First-principles data

With PBE, we obtain for BST 50/50 in I4mm a lattice parameter a of 5.607 Å, a cell length c of 8.154 Å, a volumetric mass density of 5.398 g/cm³, an average nearest-neighbour interatomic distance of 2.082 Å and an average distance from Ti to its 6 nearest neighbors of 2.006 Å.
Calculations on neutral V(Sc) in rock salt scandium monophosphide (Sc-rich limit, 32-atom supercell) with PBE yield a formation energy of 6.1 eV.
Calculations on a (100) film of SnAg₃ (roughly 7 angstroms thick) with LDA (remark: doubtful) yield a D(E) averaged from about 0.2 eV below to about 0.2 eV above EF of 0.306 states/eV per atom.
With LDA, we obtain for a (0001) film of Co₂Fe₃ (roughly 8 Å in thickness, corresponding to a {111} face of the cubic parent) a net spin moment of 2.2 Bohr magnetons per atom.
With r2SCAN+rVV10, we obtain for the CsCl-type ScMg (1 1 0) surface (7.6 Å thick film) a surface energy of 1.3 J/m².
With LDA, we obtain for the V₂CN (1 1 0) surface in P4/mmm (8.3 Å thick film) a surface energy of 1.6 J/m².
With MACE-MPA-0 (machine-learned potential), we obtain for a neutral Ta-on-Nb antisite in TaNbC2 in P-6m2 (32-atom cell, from the pure elements) a formation energy of -0.2 eV.
With GFN1-xTB (tight binding), we obtain for a neutral Se-on-S antisite (site 2 of 3) in Mo2S3Se in P-3m1 (36-atom cell) (remark: doubtful: it relaxed to a cell whose proportions differ from the given one's by over 8%) a calculated maximum gap around the Fermi energy of 0.764 eV and a calculated energy gap between occupied and unoccupied states of 0.764 eV. Experiment gives Mo2S3Se (alloy, P63/mmc) an optical gap of 1.79 eV (1 layer, photoluminescence).
With WC, we obtain for the Ta₂HfC₃ (101̄0) surface in P3̄m1 (5.5 Å thick film) a D(E) averaged from about 0.2 eV below to about 0.2 eV above EF of 0.544 states/eV per atom.
With PBEsol, we obtain for HfZrTiGeO8 in P2 a Hill shear modulus of 50.94 GPa, an isotropic Young's modulus in the Voigt–Reuss–Hill (VRH) scheme of 140.1 GPa, a frequency of the highest optical mode at Γ in the computed cell of 816.1 cm⁻¹, an enthalpy of mixing ΔH_mix from the P2 end members HfZrTi₂O₈ and HfZrGe₂O₈ of -3.236 meV/atom, a Poisson's ratio (Voigt–Reuss–Hill average) of 0.376 and an aggregate compressional wave velocity VP of 6.663 km s⁻¹.
With PBEsol, we obtain for neutral Ge(Si) (site 4 of 9) in Si₉Ge₃N₁₆ in P1 (28-atom simulation cell) a calculated maximum gap around the Fermi energy of 3.784 eV and a calculated energy gap between occupied and unoccupied states of 3.784 eV.
With PBEsol, we obtain for neutral Oᵢ in nickelous oxide in R3̄m (O-rich limit, 28-atom supercell) a formation energy of 1.5 eV.
With MACE-MPA-0 (machine-learned potential), we obtain for Ga₃PAsSb in P3m1 (remark: without LO-TO splitting) a maximum zone-center phonon frequency (no LO-TO splitting) of 333 cm⁻¹.
With PBE, we obtain for CoFe2O4 in Fd-3m (remark: doubtful) a net spin moment of 0.7 Bohr magnetons per atom. When CoFe2O4 (Fd-3m) is measured, the saturation moment per atom is 0.529 μB (spinel, 0 K).
With PBE+D3(BJ), we obtain for a sheet of 1T-platinum(IV) selenide in P3̄m1 (1L) a cleavage energy of 0.6 J/m².
Calculations on tungsten(IV) telluride in R3m with rev-vdW-DF2 yield an electron effective mass m* of 0.45 m_e.
Calculations on a sheet of ScCl3 with PBE yield an IP of 8.2 eV.
With PBEsol, we obtain for the PtPdS₂ (1 0 0) surface in P2/m (21.4 Å thick film) a calculated band gap Eg of 0.0 eV.
Calculations on a (100) film of ReVSi₄ (thickness ≈ 8 Å, indexed as {001} in the underlying tetragonal cell, Ge substituted for the outermost Si) with PBEsol yield a D(E) averaged from about 0.2 eV below to about 0.2 eV above EF of 0.759 states/eV per atom.
Calculations on the GeSi₂ (0 0 1) surface in C2/m (hydrogen-terminated film, 10.0 Å thick) with PBEsol yield a film thickness t between the outermost non-hydrogen atom centers of 9.692 Å and a shortest distance between non-H atoms of 2.344 Å.
With r²SCAN, we obtain for the ZnMgO₂ (0 1 0) surface in Cm (8.2 Å thick film) an IP of 5.8 eV.
Calculations on Ni3Sn2Bi2 in C2/m with PBEsol yield a calculated band gap Eg of 0.0 eV.
With PBE, we obtain for a (110) film of Ru₂TiTa (ca. 9 Å thick, outermost ruthenium exchanged for cobalt) a D(E) averaged from about 0.2 eV below to about 0.2 eV above EF of 0.779 states/eV per atom.
Calculations on Sn(P) in Cd₂CaP₂ in P3̄m1 (on 1 of 12 sublattice sites) with revTPSS yield a calculated maximum gap around the Fermi energy of 0.525 eV and a calculated energy gap between occupied and unoccupied states of 0.000 eV. Experiment gives undoped Cd2CaP2 (P-3m1) a band gap of 1.58 eV (powder, photoluminescence).